DFT results

scheelite-type INaO4 / DFT (PBE) / volume 15.0 Å³ per atom; vs lab value: volume 14.18 Å³/atom (diffraction)
half-Heusler LiPZn, at 12 GPa / PBEsol+D3(BJ) / volume 13.0 Å³ per atom; vs lab value: LiPZn (F-43m) at ambient pressure: volume 16.08 Å³/atom (diffraction)
CHf2N2Zr (space group P3m1) / r2SCAN meta-GGA / volume 12.1 Å³ per atom
SnTiY (space group P4/nmm) / PET-OMat-S (machine-learned potential) / volume 24.2 Å³ per atom
D022 Al3V (space group I4/mmm), +3% uniaxial strain along [110] / r²SCAN+D3(BJ)-ATM / volume 14.6 Å³ per atom
KO3Br (space group R3m), +1.2% biaxial strain in the (0001) plane / DFT-LDA / volume 15.3 Å³ per atom; vs lab value: unstrained KO3Br (R3m): volume 16.95 Å³/atom (diffraction)
PY (space group Fm-3m) / PET-OMAD-S (machine-learned potential) / volume 22.0 Å³ per atom; vs lab value: volume 22.69 Å³/atom (diffraction)
MgZnO2 (space group P-4m2), +1.6% biaxial strain in the (100) plane / rigid-ion Morse (force field) / volume 12.1 Å³ per atom
rhombohedral Al4C3, -0.8% biaxial strain in the (0001) plane / PET-OMat-S (machine-learned potential) / volume 11.5 Å³ per atom; vs lab value: unstrained Al4C3 (R-3m): volume 11.42 Å³/atom (diffraction)
Zr2TaWN2 (space group P4mm) / PET-OMat-S (machine-learned potential) / volume 14.7 Å³ per atom
zinc-blende TeZn / PET-MAD-S 1.6 (machine-learned potential) / volume 28.5 Å³ per atom; vs lab value: volume 28.22 Å³/atom (diffraction)
MoNbSi (space group P3m1) / r2SCAN meta-GGA / volume 16.6 Å³ per atom